First-principles data

Hf2GaC [R-3m], +1.5% uniaxial strain along [11-20] / MS-B86bl / electronic DOS in a window of about ±0.2 eV centered on the Fermi energy 0.277 states/eV per atom / mean carrier speed at the Fermi energy 6.516 10⁵ m/s
CsGaTe2 [P-1] / PET-OMAD-S (machine-learned potential) (remark: doubtful) / modulus of rigidity (Hill average) 4.83 GPa / aggregate Young's modulus Y (VRH) 12.66 GPa / Poisson's ratio (Voigt–Reuss–Hill average) 0.311 / longitudinal sound speed in the polycrystalline material 1.900 km/s / polycrystalline shear wave velocity 0.995 km/s / Debye temperature from elastic constants 97.72 K
Ti3Pt4 [I4/mmm], +1.6% uniaxial strain along [100] / r2SCAN / electronic DOS in a window of about ±0.2 eV centered on the Fermi energy 0.706 states/eV per atom / E_strained − E_unstrained 1.035 meV per atom / uniaxial stress (tension positive) 1.384 GPa
RbNaZn2P2 [P-3m1] / PBEsol (remark: without LO-TO splitting) / highest phonon wavenumber at q = 0 (without LO–TO splitting) 331 cm⁻¹
In2B3N2Sb3 [Imm2] / PBEsol / calculated band gap 0.0 eV
AlGa6N8Y [P-42m] / GFN1-xTB (tight binding) / minimum optical phonon frequency ω_min at the Γ point (imaginary modes negative) 56.15 cm⁻¹
wurtzite GaN [P63mc], +1.5% shear strain between [0001] and [1-100] / PBEsol (remark: without LO-TO splitting) / highest phonon wavenumber at q = 0 (without LO–TO splitting) 677 cm⁻¹; vs expt.: unstrained GaN (P63mc): highest zone-centre phonon 692 cm⁻¹ (300 K, inelastic x-ray scattering)
Ta2GeP [Pc] / LDA (remark: doubtful: it includes the strain energy of another functional's geometry) / mixing energy relative to TaGe and TaP in the I41md structure 15.52 meV per atom
LiF (lithium fluoride), +1.6% biaxial strain in the (110) plane, other dimensions held / r2SCAN / calculated band gap 10.3 eV; vs expt.: unstrained LiF (NaCl structure, Fm-3m): band gap 13.6 eV
ordered Ba0.25Sr0.5Ca0.25Se [P2/m], -2% uniaxial strain along [100] / PET-OMAD-S+D3(BJ) (machine-learned potential) (remark: without LO-TO splitting) / highest phonon wavenumber at q = 0 (without LO–TO splitting) 193 cm⁻¹
AgCaISe [R-3m] / rVV10 / formation energy from the elements -1.3 eV per atom
Al5NbTi2 [Pmmm] / PET-OMAD-S (machine-learned potential) / compression modulus 113 GPa
NbV2Si6 [C222] / r2SCAN (remark: without LO-TO splitting) / highest phonon wavenumber at q = 0 (without LO–TO splitting) 436 cm⁻¹
InSn3 [I4/mmm] / HSE06 (remark: doubtful) / electronic DOS in a window of about ±0.2 eV centered on the Fermi energy 0.399 states/eV per atom
GaIr2Zr [I4/mmm] / PBEsol / electrical resistivity at 300 K 10 μΩ-cm
CoPtSi4 [P4/mmm], at 9 GPa / r2SCAN / ρλ figure of merit for c-axis transport 16.35 10⁻¹⁶ Ω m²
Cs2Hg3S8Zr2 [P-1] / LDA (remark: doubtful: it includes the strain energy of another functional's geometry) / formation energy from the elements -1.0 eV per atom
V2WO8 [Cm] / LAK (remark: doubtful: it includes the strain energy of another functional's geometry) / formation energy from the elements -2.5 eV per atom
MgZnY4Sc2N2 [I4/mmm] / PBEsol / electronic DOS in a window of about ±0.4 eV centered on the Fermi energy 0.703 states/eV per atom / modulus of rigidity (Hill average) 60.38 GPa / aggregate Young's modulus Y (VRH) 147.3 GPa / maximum zone-centre vibrational frequency of the computational cell 495.8 cm⁻¹ / Poisson's ratio (Voigt–Reuss–Hill average) 0.220 / longitudinal sound speed in the polycrystalline material 6.024 km/s
As2KTa [I-42d], +1.6% biaxial strain in the (001) plane / r2SCAN+SOC / atomic volume 34 Å^3/atom
SrIn2O4 [Pnma], -1% biaxial strain in the (010) plane / r2SCAN / E_strained − E_unstrained 2.139 meV per atom / mean biaxial stress (tension positive) -2.672 GPa
CuHf2Ru [Fm-3m], -1.6% uniaxial strain along [110] / HSE06 / atomic volume 17 Å^3/atom
SrAu2Ga [R-3m] / PBEsol (remark: without LO-TO splitting) / highest phonon wavenumber at q = 0 (without LO–TO splitting) 171 cm⁻¹
GaBAs2 [R3m], -0.5% biaxial strain in the (10-10) plane / SOGGA11-X / calculated min. direct gap 2.744 eV